Computed values

| formula | space group | case | experimental value | theory | remark | result |
|---|---|---|---|---|---|---|
| CoFeMn | P3m1, No. 156 | - | - | MEAM (force field) | - | average volume per atom 11.7 A^3/atom |
| Ga2TeSe | P3m1 | - | - | MACE-MPA-0+D3(BJ) (machine-learned potential) | - | bulk elastic modulus 31 GPa |
| Al$_{3}$GaIn$_{2}$N$_{6}$ | Cm, No. 8 | (001) biaxial strain, ε = -0.75% | - | PET-MAD-S 1.6 (machine-learned potential) | - | average volume per atom 12.0 A^3/atom |
| AlAs$_{3}$B$_{2}$ | P$\bar{6}$m2, No. 187 | at 1 GPa | - | PBE+D3(BJ) | - | DOS near E$_{F}$ (about ±0.4 eV) 0.260 states/eV per atom |
| Co2FeAl | Fm-3m | - | - | DFT-PBE | doubtful | DOS near E$_{F}$ (about ±0.2 eV) 0.254 states/eV per atom; DOS spin polarization near E$_{F}$ 68.71 % |
| SrAu5 | P6/mmm | - | - | DFT (LDA) | - | lowest optical-branch frequency at the BZ center (negative for an imaginary mode) 43.76 cm-1 |
| TiInO3 | R3c | - | - | DFT (LDA) | - | average volume per atom 11.0 A^3/atom |
| CuAlCl4 | P2/m | -2.4% uniaxial strain along [100] | unstrained CuAlCl4 (Pna21): volume = 25.06 Å³/atom (293 K, diffraction) | PET-OMat-S+D3(BJ) (machine-learned potential) | - | average volume per atom 20.1 A^3/atom |
| CoRuSi$_{4}$ | R$\bar{3}$m, No. 166 | - | - | PET-OMat-S (machine-learned potential) | - | average volume per atom 14.0 A^3/atom |
| rock salt cesium fluoride | - | (001) biaxial strain, ε = +1% | - | PBEsol+D3 | - | E$_{strain}$ 0.924 meV per atom; mean in-plane stress (negative in compression) 0.593 GPa |
| CdHgS$_{2}$ | P$\bar{4}$m2, No. 115 | - | - | BLYP | - | average volume per atom 28.3 A^3/atom |
| AlInN$_{4}$Sc$_{2}$ | Cmmm, No. 65 | uniaxially strained by -1% along [100] | - | LAK | - | harmonic mean of the directional hole effective masses 0.381 m_e; E$_{strain}$ 1.456 meV per atom; applied uniaxial stress (σ > 0 for tension) -4.088 GPa |